Mg2Hg2TeSe3 (#5) by HSEsol (remark: without LO-TO splitting) -> top zone-centre optical mode 291 cm^-1
CrTaO4 (chromium tantalum oxide) (#109) by r²SCAN+rVV10 (remark: without LO-TO splitting) -> top zone-centre optical mode 862 cm^-1
anatase-type ZrO2 by HSE06 (remark: without LO-TO splitting) -> top zone-centre optical mode 623 cm^-1; vs measured: ZrO2 (monoclinic, P21/c): highest zone-centre phonon 753 cm⁻¹ (powder, Raman spectroscopy)
WAs14O24 (#1) by r²SCANh (remark: without LO-TO splitting) -> top zone-centre optical mode 1035 cm^-1
defect chalcopyrite ZnGa2Te4 (#82) by HSEsol (remark: without LO-TO splitting) -> top zone-centre optical mode 223 cm^-1
MgGa2SnAs4 (I-42m) by HSEsol (remark: without LO-TO splitting) -> top zone-centre optical mode 329 cm^-1
BaZnGeSe4 (#40) by r2SCAN (remark: without LO-TO splitting) -> top zone-centre optical mode 295 cm^-1
Li7NbO6 (P1) by HSE06 (remark: without LO-TO splitting) -> top zone-centre optical mode 753 cm^-1
MgCdSe2 (magnesium cadmium selenide) (#115) by HSEsol (remark: without LO-TO splitting) -> top zone-centre optical mode 288 cm^-1
double perovskite Ca2ScTaO6 by r²SCANh (remark: without LO-TO splitting) -> top zone-centre optical mode 826 cm^-1
Ca5Mo2N7 (calcium molybdenum nitride) (#2) by r2SCAN (remark: without LO-TO splitting) -> top zone-centre optical mode 899 cm^-1
Cd2SiO4 (#62) by HSE06 (remark: without LO-TO splitting) -> top zone-centre optical mode 929 cm^-1
Al4SbAs3 (#215) by HSEsol (remark: without LO-TO splitting) -> top zone-centre optical mode 398 cm^-1
Rb2W(O2)4 (#167) by r²SCANh (remark: without LO-TO splitting) -> top zone-centre optical mode 957 cm^-1
KGeIO6 (#149) by HSE06 (remark: without LO-TO splitting) -> top zone-centre optical mode 740 cm^-1
ScSbTe3 (#62) by r²SCAN+rVV10 (remark: without LO-TO splitting) -> top zone-centre optical mode 255 cm^-1
Zn3MnS4 (I-42m) by r²SCAN+rVV10 (remark: without LO-TO splitting) -> top zone-centre optical mode 339 cm^-1
InGa7As8 (indium gallium arsenide) (#216) by r2SCAN (remark: without LO-TO splitting) -> top zone-centre optical mode 259 cm^-1
enargite-type Cu3PS4 by r2SCAN (remark: without LO-TO splitting) -> top zone-centre optical mode 499 cm^-1; vs measured: highest zone-centre phonon 539 cm⁻¹ (298 K, A' mode, IR and Raman)
MnAl2O4 spinel by r²SCAN+U (remark: without LO-TO splitting) -> top zone-centre optical mode 780 cm^-1; vs measured: highest zone-centre phonon 775 cm⁻¹ (single crystal, Raman)
In2BAs3O12 (#176) by r²SCANh (remark: without LO-TO splitting) -> top zone-centre optical mode 1377 cm^-1
Ag2CdSiTe4 (#82) by r²SCAN+rVV10 (remark: without LO-TO splitting) -> top zone-centre optical mode 334 cm^-1
CaTe (Pm-3m) by PBE0 (remark: without LO-TO splitting) -> top zone-centre optical mode 81 cm^-1
beta-Ga2Se3 (#9) by r²SCANh (remark: without LO-TO splitting) -> top zone-centre optical mode 288 cm^-1
Dy2O2S (P-3m1) by r²SCANh (remark: without LO-TO splitting) -> top zone-centre optical mode 481 cm^-1
Tb3In5S12 (P21/m) by HSE06 (remark: without LO-TO splitting) -> top zone-centre optical mode 370 cm^-1
ZnHfO3 (R-3c) by PBE0 (remark: without LO-TO splitting) -> top zone-centre optical mode 757 cm^-1
LiMnPO4 (#62) by r²SCAN+U (remark: without LO-TO splitting) -> top zone-centre optical mode 1130 cm^-1
Li4Ta3NbO12 (lithium tantalum niobium oxide) (#146) by HSE06 (remark: without LO-TO splitting) -> top zone-centre optical mode 929 cm^-1
Na2CdSiO4 (I-42m) by r2SCAN (remark: without LO-TO splitting) -> top zone-centre optical mode 879 cm^-1
Sm3AlS6 (samarium aluminum sulfide) (#36) by r2SCAN (remark: without LO-TO splitting) -> top zone-centre optical mode 456 cm^-1
BaCo2(PO4)2·H2O (#5) by r²SCAN+U (remark: without LO-TO splitting) -> top zone-centre optical mode 3671 cm^-1